DFT results

With HSEsol, we obtain for a two-dimensional structure of ordered AsSbS1.5Te1.5 a computed Eg (direct) of 0.598 eV.

With DFT-PBE, we obtain for RuCo4Si10 (space group C2/m) (uniaxial [010] strain of -1.5%) a D(E) averaged from about 0.4 eV below to about 0.4 eV above EF of 0.356 states/eV per atom, a strain energy of 1.691 meV per atom and a uniaxial stress σ (positive in tension) of -2.620 GPa.

With DFT (LDA), we obtain for Na2CaSnO4 (space group C2/m) ((010)-plane biaxial strain: -1.6%) a computed E_gap of 2.16 eV.

With rVV10, we obtain for Bi2Se (space group P-3m1) (ε_biax = +1% in the (0001) plane, all other strains zero) a D(E) averaged from about 0.4 eV below to about 0.4 eV above EF of 0.589 states/eV per atom and a mean in-plane stress σ∥ (positive = tensile) of 0.872 GPa.

Calculations on NaFeO2 (space group C2/m) ((001)-plane biaxial strain: +2%) with DFT-r2SCAN yield a maximum spin magnetic moment on a single atom of 4.060 μ_B. As measured, unstrained NaFeO2 (β, Pna21) has an ordered moment of 4.2 μB (for Fe, 290 K).

Calculations on LiCuH2 (space group P4/mmm) with vdW-DF yield a mean atomic volume of 8.6 Å³/atom.

With MACE-MPA-0 (machine-learned potential), we obtain for TiSi (space group Cmmm) ((010)-plane biaxial strain: +0.5%) (remark: without LO-TO splitting) a highest-frequency Γ mode without LO–TO splitting of 369 cm⁻¹.

Calculations on Sn5Si6 (space group C2/c) (pressurized to 6 GPa) with DFT-PBEsol yield a cell parameter a of 8.842 Å, a lattice constant b of 8.493 Å, a lattice constant c of 11.69 Å, a ρ_calc of 5.829 g cm⁻³ and an average nearest-neighbor distance ⟨dNN⟩ of 2.539 Å.

Calculations on AuGaSe2 (space group I-42m) with DFT (LDA) (remark: doubtful: it includes the strain energy of another functional's geometry) yield a ΔHf of 0.20 eV/atom.

With DFT-r2SCAN, we obtain for In2GaAlO6 (space group P-6m2) (at 8 GPa) a lowest Γ-point phonon frequency excluding acoustic modes (imaginary reported as negative) of 93.98 cm⁻¹.

With vdW-DF2, we obtain for theta-Al2O3 a mean atomic volume of 10.1 Å³/atom. As measured, Al2O3 (C2/m) has a volume of 9.37 Å³/atom (diffraction).

With DFT-PBEsol, we obtain for Mn2AuAl (space group Pmmm) ((001)-plane biaxial strain: +0.75%) a mean atomic volume of 14.2 Å³/atom.

Calculations on L12 Pt3Zn (space group Pm-3m) with DFT (LDA) (remark: doubtful) yield a D(E) averaged from about 0.2 eV below to about 0.2 eV above EF of 0.831 states/eV per atom.

With DFT-PBE, we obtain for HfSnSe4 (space group P4/mmm) (pressurized to 2 GPa) a mean atomic volume of 24.4 Å³/atom.

With DFT (LDA), we obtain for corundum-type In2O3 (space group R-3c) (+1.5% shear deformation between [1-100] and [0001]) a strain energy of 0.552 meV per atom and a shearing stress of 0.930 GPa.

Calculations on ordered In0.5Ga0.5P (space group P3m1) (+4.5% shear deformation between [11-20] and [1-100]) with DFT-PBE yield a lowest Γ-point phonon frequency excluding acoustic modes (imaginary reported as negative) of 76.67 cm⁻¹.

Calculations on RbTlBi2O4 (space group C2) (uniaxial [100] strain of +1%) with DFT-PBE yield a cell parameter a of 7.897 Å, a ρ_calc of 6.795 g cm⁻³, an average nearest-neighbor distance ⟨dNN⟩ of 2.276 Å, a minimum distance from O to its nearest neighbors of 2.113 Å and an average lateral strain of -0.490 %.

Calculations on GeBiGa3Te7 (space group P3m1) (keeping the GeBiSb3Te7 lattice) with DFT-HSE06 yield a computed E_gap of 0.00 eV.

Calculations on cementite-type Ni3C (uniaxial [001] strain of +2.4%) with PET-MAD-S 1.6 (machine-learned potential) yield a strain energy of 3.575 meV per atom and a uniaxial stress σ (positive in tension) of 5.247 GPa.

With DFT-PBEsol, we obtain for a sheet of AuGaSSe an average nearest-neighbor distance ⟨dNN⟩ of 2.438 Å, a thickness t measured between outermost atomic centres of 4.595 Å, a cell parameter a of 3.800 Å and a ⟨dNN⟩ (Au site, 4-fold coordination) of 2.466 Å.

With PBE+D3(BJ), we obtain for InVP2I2 (space group P-6m2) a cell parameter a of 3.764 Å, a lattice constant c of 12.30 Å, a ρ_calc of 5.300 g cm⁻³, an average nearest-neighbor distance ⟨dNN⟩ of 2.671 Å, a minimum distance from V to its nearest neighbors of 2.435 Å and a distance from vanadium to the furthest atom in its first coordination sphere of 2.435 Å.

Calculations on ordered KCl0.5Br0.5 (space group R-3m) with DFT-PBEsol yield a lowest Γ-point phonon frequency excluding acoustic modes (imaginary reported as negative) of 85.48 cm⁻¹, an average ε∞ of 2.508, a directionally averaged long-wavelength refractive index of 1.584 and a birefringence (ne − no) of -0.003.

With DFT-PBE, we obtain for Eu3FeO (space group Pm-3m) (-3% biaxial strain in the (110) plane) (remark: doubtful) a D(E) averaged from about 0.2 eV below to about 0.2 eV above EF of 2.234 states/eV per atom and a spin polarization near the Fermi level of 39.25 %.

With DFT-PBE, we obtain for WO3 (space group Pm-3m) (-3% uniaxial strain along [110], other dimensions held) a lowest Γ-point phonon frequency excluding acoustic modes (imaginary reported as negative) of -328.3 cm⁻¹.

Calculations on Ta5Cr3Al2C6 (space group P3m1) with DFT-PBE yield a mean atomic volume of 12.0 Å³/atom.

With MS2, we obtain for antiperovskite Sc3InN (space group Pm-3m) a D(E) averaged from about 0.2 eV below to about 0.2 eV above EF of 0.491 states/eV per atom.

Calculations on ordered Ba0.5Ca0.5FCl (space group P4mm) (uniaxial [001] strain of -1.6%) with PBE+D3 yield a computed Eg (direct) of 5.430 eV.

With optB88-vdW, we obtain for Y3TaO7 (space group C2221) (uniaxial [010] strain of +1%) a mh* (harmonic average over directions) of 1.848 m_e.

With DFT-PBE, we obtain for CdZnSeTe (space group P3m1) (-3% uniaxial strain along [1-100]) (remark: without LO-TO splitting) a highest-frequency Γ mode without LO–TO splitting of 196 cm⁻¹.

With DFT (LDA), we obtain for Ag3PO4 (space group C2/c) ((010)-plane biaxial strain: +1%) a CBM effective mass of 0.61 m_e.

Calculations on ZrTl (space group P4/nmm) with DFT-PBEsol yield a ΔHf of -0.02 eV/atom.

With DFT-r2SCAN, we obtain for Ge3ZrSn2O9 (space group P-3m1) a ΔHf of -1.52 eV/atom.